{"compound": "Hf₂ZrSiO₈", "space_group": "Pmm2", "method": "MACE-MPA-0 (machine-learned potential)", "volume [Å³/atom]": 11.0}
{"compound": "PtCu3", "space_group": "Pm-3m", "method": "PET-OMAD-S (machine-learned potential)", "volume [Å³/atom]": 12.3}
{"compound": "Hf₅C₂N₃", "space_group": "C2/m", "system": "(001) plane strained biaxially by -4.5%", "method": "LDA", "volume [Å³/atom]": 10.7}
{"compound": "B₂NP", "space_group": "Amm2", "method": "r2SCAN+D3(BJ)", "volume [Å³/atom]": 12.5}
{"compound": "InGaO₃", "space_group": "P6₃/mmc", "system": "(0001) plane strained biaxially by +0.8%", "observed": "unstrained InGaO3 (P63/mmc): volume = 11.42 Å³/atom (diffraction)", "method": "PBE", "volume [Å³/atom]": 12.1}
{"compound": "AgCuCl₂", "space_group": "P3m1", "system": "(0001) plane strained biaxially by +1.2%", "method": "AM05", "volume [Å³/atom]": 22.7}
{"compound": "SrNi₂As₂", "space_group": "I4/mmm", "method": "r2SCAN", "volume [Å³/atom]": 18.1}
{"compound": "BaHfH₆", "space_group": "R3̄m", "system": "P = 6 GPa", "method": "PBE", "volume [Å³/atom]": 8.6}
{"compound": "Ti₃Al₃C₅", "space_group": "P6₃/mmc", "method": "SevenNet-0 (machine-learned potential)", "volume [Å³/atom]": 10.8}
{"compound": "ordered GaP₀.₅As₀.₂₅Sb₀.₂₅", "space_group": "Pm", "method": "r2SCAN", "volume [Å³/atom]": 22.9}
{"compound": "In₂GaTe₂Se", "space_group": "Immm", "system": "P = 1 GPa", "method": "PET-OMat-S (machine-learned potential)", "volume [Å³/atom]": 27.2}
{"compound": "Cs₂Cu₃FeO₄", "space_group": "Ibam", "method": "PBE+U", "volume [Å³/atom]": 16.9}
{"compound": "cubic BaTiO₃", "space_group": "Pm3̄m", "system": "Pmmm prior to relaxation", "observed": "volume = 12.89 Å³/atom (diffraction)", "method": "PBEsol", "volume [Å³/atom]": 12.5}
{"compound": "ordered HfSn₀.₅Ge₀.₅O₄", "space_group": "Immm", "system": "(100) plane strained biaxially by -0.5%", "method": "PBE", "volume [Å³/atom]": 11.9}
{"compound": "zinc-blende CuF", "method": "PBEsol", "volume [Å³/atom]": 13.6}
{"compound": "ordered Cd₀.₂₅Zn₀.₇₅S", "space_group": "P3m1", "system": "-1.2% strain applied along the [11̄00] axis", "method": "r2SCAN", "volume [Å³/atom]": 20.8}
{"compound": "Sr₂Co₂Zn₅F₁₈", "space_group": "P1̄", "method": "PBE+U", "volume [Å³/atom]": 13.1}
{"compound": "TiMoSi₄", "space_group": "Amm2", "system": "(100) plane strained biaxially by +2.4%", "method": "SevenNet-l3i5 (machine-learned potential)", "volume [Å³/atom]": 14.5}
{"compound": "CuAu-ordered GaP₀.₅As₀.₅", "method": "PBE", "volume [Å³/atom]": 22.2}
{"compound": "GeSe2", "space_group": "P-3m1", "method": "PBE+D3(BJ)", "volume [Å³/atom]": 22.3}
{"compound": "Ti₃Pd₃GeSi₂", "space_group": "P6̄2m", "method": "PET-OMat-S (machine-learned potential)", "volume [Å³/atom]": 15.4}
{"compound": "In₂AlP₂As", "space_group": "P3m1", "system": "P = 1 GPa", "method": "PBE", "volume [Å³/atom]": 25.0}
{"compound": "cubic CsGeBr₃", "method": "LDA", "volume [Å³/atom]": 31.6}
{"compound": "Ag2P2S3Te3", "space_group": "Cm", "method": "MACE-MPA-0 (machine-learned potential)", "volume [Å³/atom]": 26.8}